Q: What does PBE0@PBE give for Ga<sub>2</sub>AlAsNP in C222<sub>1</sub>?
A: The computed energy gap is 2.07 eV.

Q: What does r2SCAN give for the (110) surface of half-Heusler NbRuSb in F-43m (8.7 Å film)?
A: The computed energy gap is 0.18 eV.

Task: estimate the HSE06 result for a two-dimensional structure of TaNbSeSTe<sub>2</sub> (remark: doubtful: the step to a band edge, which was taken from another method's bands, may not hold here).
Answer: computed energy gap 0.00 eV

In the lab, bulk RuTe2 (phase not stated) shows a band gap of 0.25 eV (thermal gap).
Task: estimate the PBE result for a (100) slab of marcasite-type ruthenium ditelluride (8.0 Å thick film).
Answer: computed energy gap 0.00 eV

Q: What does HSE06 give for a sheet of SiGe3H (with Cl for the outermost H)?
A: The computed energy gap is 0.97 eV.

Q: What does r2SCAN give for Cs<sub>3</sub>RbAs<sub>4</sub>O<sub>8</sub> in Pm?
A: The computed energy gap is 4.24 eV.

Task: estimate the PBE result for AlInB<sub>6</sub>P<sub>4</sub>Sb<sub>4</sub> in Cm.
Answer: computed energy gap 0.00 eV

Q: What does HSEsol give for AgInI2 in I4/mcm?
A: The computed energy gap is 0.86 eV.

In experiments on HfTe5 (Cmcm), the band gap is 0.01 eV (single crystal, 4.2 K, magneto-infrared Landau level spectroscopy).
Task: estimate the HSE06 result for hafnium pentatelluride in Cmcm.
Answer: computed energy gap 0.00 eV

Task: estimate the HSE03 result for Sn<sub>4</sub>S<sub>3</sub>Se<sub>5</sub> in Pm.
Answer: computed energy gap 1.04 eV

Task: estimate the HSE06 result for TiSn<sub>2</sub>S<sub>3</sub>Se<sub>3</sub> in R3.
Answer: computed energy gap 0.78 eV

Task: estimate the HSE06@PBE result for a (11-20) slab of HgAs<sub>2</sub>O<sub>6</sub> in P-31m (5.0 Å thick film).
Answer: computed energy gap 4.27 eV

Q: What does revPBE give for a two-dimensional structure of Sn<sub>4</sub>S<sub>5</sub>Se<sub>3</sub>?
A: The computed energy gap is 1.00 eV.

In the lab, bulk Fe (Im-3m) shows a band gap of 0 eV (a metal, no gap).
Task: estimate the WC result for the (001) surface of bcc Fe in Im-3m (8.4 Å film).
Answer: computed energy gap 0.00 eV

Task: estimate the PBEsol result for a (110) slab of YAlSi in Cmcm (14.8 Å thick film).
Answer: computed energy gap 0.00 eV

As measured, InGaZnO4 (R-3m) has a band gap of 3.27 eV (powder, optical gap).
Task: estimate the PBE+D3 result for IGZO in R3m.
Answer: computed energy gap 1.19 eV